Simulation summary

- SrPt2O4 (P42/mmc): r²SCAN formation enthalpy -1.31 eV atom⁻¹
- LiGaSi5As6 (P31m): r²SCAN formation enthalpy -0.21 eV atom⁻¹
- Sr2LaTi3O9 (P-3c1): r²SCAN formation enthalpy -3.51 eV atom⁻¹
- Sb2SiO5 (Cmc21): r²SCAN formation enthalpy -1.95 eV atom⁻¹
- LiTiO2 (Fd-3m): r²SCAN formation enthalpy -2.83 eV atom⁻¹
- vasilite (Pd16S7): r²SCAN formation enthalpy -0.32 eV atom⁻¹; vs experiment: formation enthalpy = -579 kJ/mol (give or take 0.016, at 298 K, by high-temperature mixing calorimetry)
- CoBe2Ge (Fm-3m): r²SCAN formation enthalpy 0.23 eV atom⁻¹
- YRh2Si2 (I4/mmm): r²SCAN formation enthalpy -1.19 eV atom⁻¹
- zircon-type ZrSiO4: r²SCAN formation enthalpy -3.44 eV atom⁻¹; vs experiment: formation enthalpy = -2033.4 kJ/mol (zircon)
- CdAs4 (P41212): r2SCAN+rVV10 formation enthalpy -0.08 eV atom⁻¹
- SbTe2 (P21/c): r2SCAN+rVV10 formation enthalpy -0.08 eV atom⁻¹
- Sc2Mg6N (P-31m): r²SCAN formation enthalpy -0.48 eV atom⁻¹